compound & space group & case & method & computed E_gap [eV] & measured \\
\hline
TaCo2 & Fd-3m & NM calculation & OFR2 & 0.00 & - \\
Nb2Ni3 & I4/mmm & - & r2SCAN & 0.00 & - \\
Mg2LaBiO6 & R3 & ordered, space group R3, 100% unlike pairs & HSE12s & 3.39 & - \\
strontium subnitride & R-3m & - & r2SCAN & 0.00 & - \\
Sr2CuGaO3S & P4/nmm & applied [001]–[110] shear of +5.4% & r2SCANh & 1.89 & unstrained Sr2CuGaO3S (P4/nmm): band gap 2.43 eV (powder, diffuse reflectance) \\
HgMoIr2 & P4/mmm & - & WC+SOC & 0.00 & - \\
Co2InAg3Al4 & Amm2 & - & HSE06 & 0.00 & - \\
PbGe7SeTe7 & Cm & uniaxially strained by -4.5% along [100] & LDA & 0.44 & - \\